DFT results

With PET-OMAD-S (machine-learned potential), we obtain for Mo4SnPb3O16 (R3) a K0 of 24 GPa.

Calculations on orthorhombic Co6Sc3TiZr2 (Cmmm) ((001) plane strained biaxially by +2.4%, remaining dimensions unchanged) with PBEsol yield a density of states within about 0.4 eV of the Fermi energy of 0.761 states/eV per atom, a spin polarization P close to the Fermi level of 8.19 %, a largest atomic spin magnetic moment of 0.714 μB, a strain-induced change in total energy of 16.83 meV per atom and an average in-plane stress (tensile positive) of 7.305 GPa.

With PBEsol, we obtain for chalcopyrite cadmium silicon phosphide (+1.5% [100] uniaxial strain) a lowest optical phonon frequency at Γ (imaginary shown as negative) of 64.19 cm⁻¹.

Calculations on Li4HF3 (Pm-3m) with DSH yield a calculated direct gap Eg,dir of 11.38 eV.

Calculations on orthorhombic O2PdRb2 (Immm) with PBEsol yield an average electron effective mass of 1.84 m0.

With r²SCAN, we obtain for monoclinic Ba2LaO6Ta (C2/m) (-1% isotropic strain within the (001) plane) a distance from oxygen to the furthest atom in its first coordination sphere of 2.002 Å and a lattice strain perpendicular to the (001) planes of 1.020 %.

With PBEsol, we obtain for cubic IrNbTaTi (F-43m) (-0.5% isotropic strain within the (001) plane) a lowest optical phonon frequency at Γ (imaginary shown as negative) of 158.4 cm⁻¹.

With PBEsol, we obtain for rhombohedral GaPdSrZn (R3m) a lowest optical phonon frequency at Γ (imaginary shown as negative) of 75.12 cm⁻¹, an ab-plane electron-phonon resistivity at 300 K of 21.96 μΩ cm, a c-axis ρe-ph at 300 K of 92.30 μΩ cm, an electron-phonon interaction constant lambda of 0.585 and a mean free path of electrons at 300 K of 6.877 nm.

In experiments on HfPdSn (F-43m) at ambient pressure, the volume is 20.83 Å³/atom (diffraction). Calculations on half-Heusler HfPdSn (under 1.5 GPa pressure) with r²SCAN yield a mean atomic volume of 20.8 Å³/atom.

Calculations on cubic CaO8Sc4Sr (F-43m) (+1.5% isotropic strain within the (110) plane) with HSE06 yield a calculated direct gap Eg,dir of 5.677 eV, a strain-induced change in total energy of 4.535 meV per atom and an average in-plane stress (tensile positive) of 3.538 GPa.

Calculations on Li3BiS4 (I-42m) with PET-OMAD-S (machine-learned potential) yield a shear modulus (VRH average) of 14.18 GPa, a Hill Young's modulus EH of 36.83 GPa, a single-crystal elastic constant C11 of 42.92 GPa, a single-crystal elastic constant C12 of 25.54 GPa, a single-crystal elastic constant C13 of 24.14 GPa and a single-crystal elastic constant C33 of 41.64 GPa.

Calculations on orthorhombic CoV5 (Cmmm) with HSE06 yield a lowest optical phonon frequency at Γ (imaginary shown as negative) of 153.1 cm⁻¹.

With r²SCAN, we obtain for trigonal Al2CaMgPt2 (P-3m1) an ab-plane electron-phonon resistivity at 300 K of 10.49 μΩ cm, a c-axis ρe-ph at 300 K of 39.57 μΩ cm, an electron-phonon interaction constant lambda of 0.465 and a mean free path of electrons at 300 K of 9.190 nm.

With r²SCAN, we obtain for rhombohedral B6GaTi2 (R-3m) a lowest optical phonon frequency at Γ (imaginary shown as negative) of 129.9 cm⁻¹.

Calculations on MnCrB2 (Amm2) (on the lattice of WCrB2) with r²SCAN yield a magnetic moment per atom of 0.74 μ_B/atom.

Calculations on tetragonal AgAu4Mg2 (I4/mmm) with PET-OMat-S (machine-learned potential) yield a lowest optical phonon frequency at Γ (imaginary shown as negative) of 35.84 cm⁻¹.